Calculated properties

Q: What does PET-OMAD-S (machine-learned potential) give for alpha-rhombohedral B?
A: The cell volume per atom is 7.2 Å^3/atom.
Experiment gives B (R-3m) a volume of 7.32 Å³/atom (diffraction).

Q: What does optB88-vdW give for a neutral C interstitial in Fe3N [P6322] (24-atom cell)?
A: The electronic DOS in a window of about ±0.4 eV centered on the Fermi energy is 0.920 states/eV per atom, the spin polarisation in the vicinity of the Fermi level is -41.49 %, the cell spin magnetic moment is 31.54 Bohr magnetons and the maximum atom-resolved spin moment is 2.010 Bohr magnetons.

Q: What does GGA-PBE give for the (010) surface of Pt2GeSi [Pmc21] (6.1 Å film)?
A: The vacuum work function is 4.72 eV.

Task: estimate the PET-OMat-S (machine-learned potential) result for the (110) surface of β-LiAl [Fd-3m] (11.2 Å film).
Answer: surface energy σ 0.72 J m-2

Task: estimate the r²SCAN result for WTiO4 [No. 44].
Answer: electronic DOS in a window of about ±0.2 eV centered on the Fermi energy 0.182 states/eV per atom, spin polarisation in the vicinity of the Fermi level 62.25 % and maximum atom-resolved spin moment 1.082 Bohr magnetons

Task: estimate the HSE result for a neutral V_In center (site 2 of 3) in In3GaP4 [No. 1] (periodic cell with 32 atoms) (remark: doubtful).
Answer: cell spin magnetic moment 0.000 Bohr magnetons and maximum atom-resolved spin moment 0.000 Bohr magnetons

Task: estimate the revPBE+D3(BJ) result for wurtzite CdS [P63mc].
Answer: theoretical direct band gap 1.315 eV
In experiments on it, the band gap is 2.42 eV (wurtzite, at Γ).

Q: What does GGA-PBE give for the BaNi2P2(101) surface [No. 139] (7.5 Å thin film)?
A: The average nearest-neighbor distance ⟨dNN⟩ is 2.423 angstrom, the film thickness measured between the outermost atomic centers is 6.302 angstrom and the shortest nearest-neighbor distance is 2.179 angstrom.